Simulation summary

* Cl4I2Zn3 (space group No. 115): HSE06 calculated minimum vertical gap between the valence and conduction bands 2.98 eV, calculated band gap with SOC 2.62 eV, calculated Eg^dir (with SOC) 2.62 eV
* EuMgSi2O6 (space group C2/c): r2SCAN calculated minimum vertical gap between the valence and conduction bands 0.76 eV
* wolframite-type NbO4Sc: HSE06 calculated minimum vertical gap between the valence and conduction bands 5.17 eV, calculated band gap with SOC 5.13 eV [lab value: band gap = 4.8 eV (monoclinic wolframite-type, powder, UV-vis diffuse reflectance)]
* AgCuSnTe4Zn (space group No. 82): HSE06 calculated minimum vertical gap between the valence and conduction bands 0.44 eV, calculated band gap with SOC 0.20 eV, calculated Eg^dir (with SOC) 0.20 eV
* C4H4N2O3 (space group No. 14): HSE06 calculated minimum vertical gap between the valence and conduction bands 5.43 eV, calculated band gap with SOC 5.43 eV
* Br14Ga3In6 (space group No. 143): r2SCAN+rVV10 calculated minimum vertical gap between the valence and conduction bands 0.50 eV
* CdK2O12Pu3 (space group No. 13): HSE06 calculated minimum vertical gap between the valence and conduction bands 2.66 eV
* CaNb2O9Sr3 (space group No. 14): HSE06 calculated minimum vertical gap between the valence and conduction bands 4.75 eV, calculated band gap with SOC 4.72 eV
* GeO5SrV (space group No. 15): HSE06 calculated minimum vertical gap between the valence and conduction bands 2.37 eV
* CuGdO2 (space group No. 194): HSE06 calculated minimum vertical gap between the valence and conduction bands 4.03 eV
* Li5BiS4 (space group Immm): HSE06 calculated minimum vertical gap between the valence and conduction bands 2.70 eV, calculated band gap with SOC 1.88 eV, calculated Eg^dir (with SOC) 2.19 eV
* EuKO2 (space group No. 194): HSE06 calculated minimum vertical gap between the valence and conduction bands 3.59 eV